First-principles data

According to r2SCAN+D4, Bi2Hf (P-3m1) has a computed energy gap of 0.00 eV.
At the r2SCAN+rVV10 level, the neutral Te vacancy in Bi5Ba8Te (I-4) (Te-rich conditions) shows an energy of formation of 3.11 eV.
At the r2SCAN+U level, CaWF6 (R-3) shows a volumetric mass density of 4.23 g/cc and a formation energy with respect to competing phases of -40 meV atom⁻¹.
At the r2SCAN meta-GGA level, a (0001)-oriented NiScLaP2 surface (P63mc) (nonmagnetic calculation) shows a surface energy σ of 1.64 J/m^2.
According to r2SCAN meta-GGA, Ag2Zn2TeO6 (C2/m) has a formation energy per atom of -1.05 eV/atom.
At the r2SCAN meta-GGA level, Dion–Jacobson Nb3Sr2RbO10 shows a bulk modulus B_0 of 100 GPa.
According to r2SCAN+rVV10, for its lowest face, Y4C2I5 (C2/m) has a surface energy of 0.24 J/m^2 and a work function Φ of 2.77 eV.
According to r2SCAN meta-GGA, Hg3La (P63/mmc) has a volumetric mass density of 11.85 g/cc, a formation energy with respect to competing phases of -23 meV atom⁻¹, an atomisation energy per atom of 1.84 eV/atom and a total density of states (TDOS) at E_F of 0.65 per eV per atom. In the lab, it shows a density of 12.3 g/cm³ (Ni3Sn type, hexagonal, X-ray density, calculated from measured cell).
According to r2SCAN+rVV10, LiAcBi (P-6m2) has a bulk modulus B_0 of 47 GPa.
According to r2SCAN meta-GGA, CoCrAs (P-62m) has a volume of 13.3 A^3/atom.
At the r2SCAN meta-GGA level, the (10-10) surface of EuCu2Al3 (P6/mmm) shows a r2SCAN molecular adsorption energy of N2 of -0.29 eV.
According to r2SCAN+U, α-sodium manganese dioxide has a volume of 10.8 A^3/atom. Experimentally, it has a volume of 10.70 Å³/atom (diffraction).